* wurtzite BP in P63mc: HSE06, without spin-orbit coupling calculated band gap in the cell 1.70 eV; vs lab value: BP (F-43m): band gap 2.1 eV
* CdAlAsSe in R3m: HSE06, with r2SCAN's spin-orbit correction calculated band gap in the cell 1.84 eV
* chalcopyrite CdSiAs2, light: lamp, lifetime: 1, gap: G0W0, bands: semilocal: G0W0 from r2SCAN, with r2SCAN's spin-orbit correction calculated band gap in the cell 1.45 eV; vs lab value: band gap 1.6 eV
* wurtzite GaN in P63mc: HSE06, with r2SCAN's spin-orbit correction calculated band gap in the cell 3.20 eV; vs lab value: band gap 3.39 eV (2H, direct)
* rhombohedral ordered GeSe0.8S0.2 in #160, light: sun, lifetime: 1, gap: HSE06, bands: semilocal: HSE06, with r2SCAN's spin-orbit correction calculated band gap in the cell 0.56 eV
* GaAlSb2 in R3m: HSE06, with r2SCAN's spin-orbit correction calculated band gap in the cell 0.84 eV
* tetragonal AgZn2GaS4 in #121: HSE06, with r2SCAN's spin-orbit correction calculated band gap in the cell 2.77 eV
* irarsite (IrAsS) in #198, light: lamp, lifetime: 1, gap: G0W0, bands: semilocal: G0W0 from r2SCAN, with r2SCAN's spin-orbit correction calculated band gap in the cell 2.19 eV